Computed values

r2SCAN+rVV10 gives Mg5Ru8Sb3 (Pm-3m, #221) (spin polarization neglected) a formation energy of -0.11 eV per atom.
r2SCAN+rVV10 predicts that W2Au3P5 (Pmn21) has a formation energy of -0.26 eV per atom.
r2SCAN+U gives CaFeRuO4 (P21/c) a formation energy of -1.96 eV per atom.
r2SCAN+U gives Be4NiO5 (Pca21, #29) a formation energy of -2.65 eV per atom.
r²SCAN gives TiVN2 (Fd-3m) a formation energy of -1.61 eV per atom.
r²SCAN predicts that VCo3Be2 (Pmma, #51) has a formation energy of -0.21 eV per atom.
r2SCAN+rVV10 predicts that ScP3N6 (P21, #4) (spin polarization neglected) has a formation energy of -0.96 eV per atom.
r²SCAN predicts that MoCo3Ni3 (R3, #146) has a formation energy of 0.06 eV per atom.
r2SCAN+rVV10 predicts that MgZrSnO4 (Pnma) has a formation energy of -2.73 eV per atom.
r2SCAN+U predicts that diiron nickel tetraoxide (Pmma, #51) has a formation energy of -1.57 eV per atom. When NiFe2O4 (alloy, Fd-3m) is measured, the formation enthalpy is -1071 kJ/mol (298.15 K, assessed experimental thermochemistry).
r2SCAN+rVV10 gives wurtzite indium monophosphide (P63mc, #186) a formation energy of -0.35 eV per atom. Experimentally, InP (F-43m) has a formation enthalpy of -75 kJ/mol (298 K, thermochemical tables).
r²SCAN predicts that HfMnNiZn2Ge4 (Amm2, #38) has a formation energy of -0.25 eV per atom.
r²SCAN gives Co2RuBe3 (C2/m) a formation energy of -0.17 eV per atom.
r²SCAN predicts that Ba2NiRuTe6 (P21/m, #11) has a formation energy of -0.82 eV per atom.
r²SCAN gives Ba4Zr3Sn5O20 (R-3m, #166) a formation energy of -2.73 eV per atom.
revTPSS gives Fe4Co9Be3 (P4/mmm) a formation energy of -0.12 eV per atom.